| formula | symmetry | system | theory | remark | result | experiment |
|---|---|---|---|---|---|---|
| K2PtSe2 | Immm | - | PBEsol | doubtful | hole conductivity effective mass (directional harmonic mean) 1.578 m0 | - |
| W2VCrN4 | Pmm2 | 2 + 2 superlattice | PBE | - | average distance between Cr and its 6 nearest neighbours 2.108 Å | - |
| HfWN2 | P-3m1 | - | PBE | - | lattice parameter a 2.939 Å; unit-cell edge length c 5.884 Å; density ρ 14.72 g/cm^3; mean nearest-neighbor separation 2.229 Å; average distance between Hf and its 6 nearest neighbours 2.280 Å | - |
| TaNbAsP | Pmm2 | 1 + 1 superlattice | PET-OMat-S (machine-learned potential) | - | volume per atom 16.9 Å³/atom | - |
| WS2 | - | sheet, two layers, turned 180°, S over a hollow | LDA | - | electron affinity 3.75 eV | - |
| Ba2ZrTiO6 | P4/mmm | 2 + 2 superlattice | r²SCAN | - | volume per atom 13.8 Å³/atom | - |
| AlInGaP2As | Pmm2 | 1 + 1 superlattice | PBE | - | density ρ 4.104 g/cm^3; mean nearest-neighbor separation 2.433 Å; lattice parameter a 4.051 Å; cell parameter along the b axis 12.15 Å; unit-cell edge length c 5.728 Å; average distance between In and its 4 nearest neighbours 2.576 Å | - |
| Ti4CoNiCu2 | P21/m | 2 + 2 superlattice | PBE | - | density of states within about 0.4 eV of the Fermi energy 0.935 states/eV per atom; spin polarization near the Fermi level -15.40 %; maximum local spin moment 1.060 μB | - |
| SnSe2 | - | atomically thin sheet, two layers, parallel, Se over Se | r2SCAN+D3(BJ) | - | VBM depth below vacuum 6.31 eV | - |
| MoSeTe | - | atomically thin sheet, two layers, turned 180°, Se over Mo | LDA | doubtful | VBM depth below vacuum 4.38 eV | - |
| Al2SeS | - | atomically thin sheet, two layers, parallel, Se over Al | HSEsol | - | calculated band gap 2.39 eV | - |
| TaC | P-62m | - | r²SCAN | - | volume per atom 12.2 Å³/atom | TaC (Fm-3m): volume = 11.04 Å³/atom (diffraction) |
| AgCuNiSn | Pm | - | PBE | - | density of states within about 0.4 eV of the Fermi energy 0.439 states/eV per atom | - |
| Ta2Nb2CN2 | Pmm2 | 2 + 2 superlattice | PET-OMat-S (machine-learned potential) | - | bulk elastic modulus 277 GPa | - |
| AlGaPAs | R3m | 1 + 1 superlattice | PBEsol | - | density ρ 3.915 g/cm^3; mean nearest-neighbor separation 2.387 Å; lattice parameter a 3.931 Å; unit-cell edge length c 19.26 Å; average distance between Al and its 4 nearest neighbours 2.410 Å; average distance between Ga and its 4 nearest neighbours 2.406 Å | - |
| TaNbC | P3m1 | - | PET-OMat-S (machine-learned potential) | - | volume per atom 14.1 Å³/atom | - |